1. CdHg2ZnS4 (Cm), uniaxial strain ∥ [100]: -1.5%, transverse dimensions constant: Stillinger-Weber (force field) strain energy E_s 1.769 meV/atom, longitudinal stress in uniaxial tension (+) or compression (−) -1.615 GPa
2. TiMoZn4 (P4/mmm): r2SCAN+SOC cell volume per atom 14.4 Å3/atom
3. B-type Sc2O3 (C2/m), -1.5% uniaxial strain along [001]: r²SCAN cell volume per atom 11.0 Å3/atom; vs measured: unstrained Sc2O3 (Ia-3): volume 11.80 Å³/atom (diffraction)
4. KLaBaF6 (P-6), at the lattice parameters of KLaPbF6: PET-MAD-S 1.6 (machine-learned potential) lowest q = 0 optical phonon frequency ν_opt (minus sign if imaginary) 54.26 cm-1
5. NiRh2Zn3 (P4/mmm), on the lattice of NiAu2Zn3: GGA-PBEsol electron-phonon resistivity at 300 K 10.5 μΩ cm
6. Ca2O2Br3 (C2/m): SevenNet-l3i5 (machine-learned potential) frequency of the highest optical mode at Γ in the computed cell 1106 cm-1
7. Ir5Ni (P4/mmm), (110) in-plane biaxial strain of -1%: r²SCAN (remark: without LO-TO splitting) maximum zone-center phonon frequency (no LO-TO splitting) 265 cm-1
8. RbLiHgTe (F-43m): GGA-PBEsol directional harmonic mean hole mass ⟨1/m_h*⟩⁻¹ 0.539 m0
9. TeSe2 (R-3m): LDA (remark: doubtful: it includes the strain energy of another functional's geometry) relative energy vs. the C2 polymorph -15.35 meV/atom
10. ordered PbS0.25Se0.75 (Pmmm): HSE06 bulk modulus K 52 GPa
11. Cd2Sn2SSe3 (Pmm2): MACE-MPA-0 (machine-learned potential) (remark: without LO-TO splitting) maximum zone-center phonon frequency (no LO-TO splitting) 168 cm-1
12. Pb2CdSSe2 (Imm2): HSE06 formation enthalpy -0.58 eV/atom
13. tetragonal perovskite BaTiO3, (110) in-plane biaxial strain of -2.4%: GGA-PBEsol strain energy E_s 13.90 meV/atom, mean in-plane stress (negative in compression) -7.712 GPa
14. KRb3Ag4Se4 (I4mm): GGA-PBEsol directional harmonic mean hole mass ⟨1/m_h*⟩⁻¹ 0.728 m0, modulus of rigidity (Hill average) 12.78 GPa, E_Hill 33.07 GPa, frequency of the highest optical mode at Γ in the computed cell 144.7 cm-1, ΔH_mix relative to KAgSe (P4/nmm) and RbAgSe (P4/nmm) 1.316 meV/atom, isotropic Poisson ratio (VRH) 0.294
15. HgCd4SeTe4 (R3m), (0001) in-plane biaxial strain of +1.5%: SevenNet-l3i5 (machine-learned potential) (remark: without LO-TO splitting) maximum zone-center phonon frequency (no LO-TO splitting) 164 cm-1
16. Au5Ag (Cmmm), +1% uniaxial strain along [010], other dimensions held: EAM (force field) (remark: without LO-TO splitting) maximum zone-center phonon frequency (no LO-TO splitting) 140 cm-1
17. zinc-blende AlP (F-43m), uniaxial strain ∥ [110]: +2%, transverse dimensions constant: GFN1-xTB (tight binding) strain energy E_s 3.077 meV/atom, longitudinal stress in uniaxial tension (+) or compression (−) 2.274 GPa
18. Al5P2As3 (I-4m2), at 1.5 GPa: r2SCAN+D4 (remark: without LO-TO splitting) maximum zone-center phonon frequency (no LO-TO splitting) 463 cm-1
19. BaLa2ZnSe5 (I4/mcm): HSE06 calculated energy band gap 1.69 eV
20. BiSb3Se6 (Pm): PBE0-1/3 calculated lowest direct band-gap energy E_dir 1.203 eV
21. Mg3Zn2O5 (R-3m), +0.8% biaxial strain in the (0001) plane: rigid-ion Morse (force field) strain energy E_s 1.327 meV/atom, mean in-plane stress (negative in compression) 2.811 GPa
22. CuAu-ordered Ga0.5Al0.5N, at 16 GPa: GGA-PBEsol lowest q = 0 optical phonon frequency ν_opt (minus sign if imaginary) 252.6 cm-1, mean κ_lat (T = 300 K) 194.7 W/(m K), κ_lat ⊥ c at 300 K 211.8 W/(m K), c-axis phonon thermal conductivity κ_ph at T = 300 K 160.4 W/(m K), directionally averaged lattice thermal conductivity at 300 K without isotope scattering 217.8 W/(m K)
23. Heusler LuPd2Sn, sheared by +2.25% between the [001] and [110] axes: vdW-DF-cx DOS near E_F (about ±0.2 eV) 0.440 states/eV per atom, average electron speed at the Fermi level 5.748 10⁵ m/s, strain energy E_s 1.547 meV/atom, stress in shear 1.264 GPa
24. YHSe2 (P21/m): PET-OMAD-S+D3(BJ) (machine-learned potential) modulus of rigidity (Hill average) 16.25 GPa, E_Hill 41.72 GPa, isotropic Poisson ratio (VRH) 0.283